First-principles data

When MgTe (F-43m) is measured, the band gap is 3.6 eV. When MgTe (wurtzite, P63mc) is measured, the density is 3.85 g/cm³. We ran HSEsol on zinc-blende MgTe and found that its calculated lowest direct bandgap is 3.25 eV, its calculated E$_g$ (with SOC) is 2.96 eV, its density ρ is 3.80 g/cm^3 and its energy above the convex hull of competing phases is -473 meV per atom.
We ran r2SCAN+rVV10 on KFe2P2 (I4/mmm) and found that its net spin moment is 0.00 μB/atom.
When KMnCl$_3$ (Pnma, orthorhombic) is calculated with DFT-r2SCAN, the calculated lowest direct bandgap is 3.87 eV.
When (C$_3$H$_3$N$_3$)$_2$(I$_2$) (P$\bar{1}$, triclinic) is calculated with DFT-HSE06, the calculated lowest direct bandgap is 2.53 eV.
We ran r2SCAN+rVV10 on Cs2PbF6 (P-3m1) and found that its shear modulus is 14 GPa and its Young's modulus is 36 GPa.
When Sr$_2$PdGe$_2$O$_7$ (C2/c, monoclinic) (compare: mixture) is calculated with PBEsol against the same mixture, the PBEsol decomposition energy ΔE$_{decomp}$ (compound minus competing-phase mixture) is 39 meV per atom.
When ZrCu$_2$BeAl$_2$ (Cmmm, orthorhombic) is calculated with DFT-r2SCAN, the calculated energy gap is 0.00 eV.
We ran G0W0 from r2SCAN on chalcopyrite AgAlS$_2$ and found that its calculated E$_g$,dir − E$_g$ (G0W0, no excitonic effects) is 0.00 eV.
We ran DFT-r2SCAN on PrMnNi$_4$ (F$\bar{4}$3m, cubic) (remark: 4f moments left out) and found that its largest atom-resolved magnetic moment is 4.23 μ_B, its magnetization is 0.78 T, its absolute spin polarisation at the Fermi level is 71 % and its energy of the lowest non-ferromagnetic order relative to the ferromagnetic state is 34 meV per magnetic atom.
When Nb$_7$Rh (Pm$\bar{3}$, cubic) is calculated with DFT-PBE, the net spin moment is 0.00 μB/atom.
We ran DFT-r2SCAN on VPO$_4$·H$_2$O (C2/c, monoclinic) and found that its heat of formation is -2.08 eV atom⁻¹.
When KFeCr2O8 (C2/m) is calculated with PBEsol+DMFT at 600 K, the magnetic-ion contribution to the states at the poorer edge of that gap is 2 %.
We ran DFT-r2SCAN on Zr2N2Se (P63/mmc) and found that its density ρ is 6.27 g/cm^3, its energy above the convex hull of competing phases is -155 meV per atom and its cohesive energy is 6.59 eV atom⁻¹.
When Li3NiMn4O8 (R-3m) is calculated with r2SCAN+rVV10, the net spin moment is 0.56 μB/atom.
When LaCrGe$_3$ (P6$_3$/mmc, hexagonal) is calculated with DFT-PBE, the density ρ is 7.06 g/cm^3, the energy above the convex hull of competing phases is -6 meV per atom, the cohesive energy is 4.36 eV atom⁻¹ and the DOS at the Fermi level is 0.44 per eV per atom.
We ran r2SCAN+rVV10 on MgSiAsP (I2$_1$2$_1$2$_1$, orthorhombic) and found that its net spin moment is 0.00 μB/atom.
We ran DFT-r2SCAN on Y2Au3Ga5 (P-4m2) and found that its density ρ is 9.63 g/cm^3, its cohesive energy is 3.88 eV atom⁻¹ and its DOS at the Fermi level is 0.32 per eV per atom.
We ran DFT-r2SCAN on NaCoS$_2$ (C2/c, monoclinic) and found that its heat of formation is -0.69 eV atom⁻¹.
When Cs2AgF4 (Cmce) is calculated with DFT-PBE, the heat of formation is -2.10 eV atom⁻¹.
We ran DFT-r2SCAN on Hf9Os4Si (P63/mmc) and found that its first-step F$_2$ uptake by mass is 9.5 %.
When cubic spinel CdCr$_2$O$_4$ is calculated with r2SCAN+rVV10, the largest atom-resolved magnetic moment is 2.44 μ_B, the magnetization is 0.00 T and the energy of the lowest non-ferromagnetic order relative to the ferromagnetic state is -2 meV per magnetic atom.
When WCoGa8 (Pm-3m) is calculated with DFT-r2SCAN, the density ρ is 7.38 g/cm^3, the energy above the convex hull of competing phases is 51 meV per atom, the cohesive energy is 3.61 eV atom⁻¹ and the DOS at the Fermi level is 0.33 per eV per atom.
When TiW (Fd$\bar{3}$m, cubic) is calculated with DFT-r2SCAN, the V/N is 16.1 Å³ per atom.
We ran DFT-r2SCAN on BaZnP$_2$O$_7$ (C2, monoclinic) and found that its density ρ is 3.95 g/cm^3, its energy above the convex hull of competing phases is 74 meV per atom and its cohesive energy is 5.29 eV atom⁻¹.